Computed values

Calculations on TiZnBi in I4/mmm with r2SCAN yield a lattice parameter a of 4.212 Å, a length of lattice vector c of 13.82 Å, a mass density of 8.730 g/cm3 and an average nearest-neighbor distance of 2.837 Å. With r2SCAN, we obtain for Hf3Ta2AlC2 in P3m1 a mass density of 12.23 g/cm3, an average nearest-neighbor distance of 2.414 Å, a lattice parameter a of 3.168 Å, a length of lattice vector c of 14.82 Å and an avg. 1NN shell distance (Hf site) of 2.863 Å. Calculations on MnIr2Sn4 in R-3m with MACE-MPA-0 (machine-learned potential) (remark: not the ground state) yield a C44 of 23.97 GPa, a ν_VRH of 0.409, a polycrystalline longitudinal elastic wave velocity vl of 3.386 km/s, a speed of sound (shear waves, polycrystal) of 1.331 km/s and a θD from the mean sound velocity of 165.8 K. Calculations on SrMg2AgSi in I4mm with SevenNet-0 (machine-learned potential) yield an E_f of -0.28 eV atom⁻¹. With HSE06, we obtain for cubic Ba2BiTaO6 a calculated minimum direct band gap of 3.689 eV and a harmonic average of the effective mass of holes over crystal directions of 0.345 m_e. Experimentally, Ba2BiTaO6 (R-3) has a band gap of 3.2 eV (film, 40 nm, optical absorption). Calculations on NdRu2AsP in I4mm with WC yield a density of states N(E) averaged over approximately EF ± 0.2 eV of 3.146 states/eV per atom, a spin polarisation of the electronic states near the Fermi level of 86.84 % and a highest spin magnetic moment among all atomic sites of 3.259 Bohr magnetons. With vdW-DF2, we obtain for CdMg5 in P-62m a density of states N(E) averaged over approximately EF ± 0.2 eV of 0.372 states/eV per atom. Calculations on HoLa2O4Cl in P4/mmm with Hartree-Fock yield a magnetic moment of 0.50 μB/atom. Calculations on Sr6SSe3Te2 in C2/m with r2SCAN (remark: doubtful) yield a me* of 0.38 m_e. Calculations on GeBi2Sb2S7 in P-3m1 with r2SCAN yield a calculated bandgap of 0.63 eV. With TASK, we obtain for LaCdPO in R-3m a me* of 0.98 m_e. Calculations on Sc2MnCuGa4 in Amm2 with r2SCAN yield a density of states N(E) averaged over approximately EF ± 0.2 eV of 0.482 states/eV per atom, a spin polarisation of the electronic states near the Fermi level of -47.26 % and a highest spin magnetic moment among all atomic sites of 3.196 Bohr magnetons. With PBEsol, we obtain for HfZr2VN4 in Cm (ε_[100] = -1.5%, uniaxial) a longest center-to-vertex distance in the N coordination polyhedron of 2.294 Å and a ⟨ε⊥⟩ of 0.415 %. With EAM (force field), we obtain for MgPd4Au4 in I4/mmm a B0 of 152 GPa. With MACE-MPA-0 (machine-learned potential), we obtain for VWMn4 in P-3m1 (lattice fixed to that of NbWMn4) a B0 of 158 GPa. Calculations on Mg5Zr3 in I4/mmm (-3% biaxial strain in the (001) plane) with MS-PBEl yield a volume of 21.9 Å³ per atom. Calculations on Y2Co6Al3B in P-6m2 (ε_[0001] = -3%, uniaxial) with PBEsol yield a volume of 13.3 Å³ per atom. With PET-MAD-S 1.6 (machine-learned potential), we obtain for LiAgBa2Te2F2 in P-4m2 (lattice fixed to that of LiAgPb2Te2F2) a G_Hill of 28.32 GPa, a Young's modulus E in the Hill approximation of 74.12 GPa, a C11 of 114.4 GPa, a C12 of 43.04 GPa, a C13 of 52.50 GPa and a C33 of 70.39 GPa. Calculations on NaAg2AlF6 in Fm-3m (at 3 GPa) with LDA yield a me* of 0.43 m_e. With HISS, we obtain for Cu3CS4 in I-42m a calculated bandgap of 0.00 eV. Calculations on PtAgO2 in P2/m with r2SCANh yield a calculated bandgap of 1.40 eV. With AM05, we obtain for Ta2TiWCo8 in P-4m2 (remark: doubtful: it includes the strain energy of another functional's geometry) an E_f of -0.18 eV atom⁻¹. Calculations on Yb2H3Br in P-3m1 with vdW-DF-cx+U+SOC (remark: 4f levels left out) yield a harmonic average of the effective mass of holes over crystal directions of 0.205 m_e. Calculations on CaMg2NiSe4 in Fmmm with HSE06 yield a magnetic moment of 0.00 μB/atom.